Computed values

Crystal; Space group; Case; Theory; Result; experimental value
tetragonal lead tungstate (PbWO₄); No. 141; -; HSE06 hybrid DFT; "computed minimum direct energy gap 4.881 eV; G_VRH 17.89 GPa; E_VRH 49.23 GPa; c11 108.1 GPa; c12 28.85 GPa; c13 49.11 GPa"; PbWO4 (I41/a): optical gap 4.2 eV (room-temperature reflectance maximum)
V6CrRu; Cmmm; at 5 GPa; r2SCAN meta-GGA; "lattice parameter a 5.880 angstrom; b 8.346 angstrom; lattice constant c 4.127 angstrom; density 7.523 g/cc; mean NN distance 2.521 angstrom; shortest Ru nearest-neighbour distance 2.552 angstrom"; -